First-principles data

formula	space group	case	theory	remark	volume [Å³/atom]	experiment
4H-germanium	P6_3/mmc	P63/mmc before relaxation	DFT (r2SCAN)	-	22.9	Ge (Fd-3m): volume = 22.64 Å³/atom (298 K, diffraction)
CoFe2Pt	Amm2	ε_[001] = +1.5%, uniaxial	EAM (force field)	-	11.9	-
CdHg3Se2Te2	Pm	-	DFT-PBEsol	-	31.6	-
La2MgO6Ti	P2_1/c	biaxial ε_∥ = -3%, (001) plane	DFT-PBE	-	12.1	unstrained La2MgO6Ti (P21/c): volume = 12.10 Å³/atom (diffraction)
Ag2ClBr	R-3m	-	GFN1-xTB (tight binding)	-	23.4	-
Ge7Si	P3m1	-	PET-OMAD-S (machine-learned potential)	-	22.4	-
PbLa2TiO6	R-3	at 4.5 GPa	DFT-PBE	-	14.7	-
CdMnTe2	P4/mmm	-	MACE-MPA-0 (machine-learned potential)	not the ground state	27.0	-
GeSi7Sn2	Imm2	-	DFT (LDA)	-	22.1	-
HZO	Pc	biaxial ε_∥ = +1%, (010) plane	DFT-PBEsol	-	11.7	-
HfWC2	R-3m	-	DFT-PBE	-	11.3	-
Pb3SnTe4	P4/mmm	-	DFT-PBEsol	-	33.4	-
zinc-blende aluminum phosphide	F-43m	ε_[110] = -0.8%, uniaxial	DFT-PBEsol	-	20.4	-
gallium phosphide	R-3m	-	GFN1-xTB (tight binding)	-	23.6	GaP (F-43m): volume = 20.24 Å³/atom (diffraction)
AgLiO	I4/mmm	I4/mmm before relaxation	DFT (r2SCAN)	-	13.2	-
CdHgS5Zn3	R3m	-	Stillinger-Weber (force field)	-	21.7	-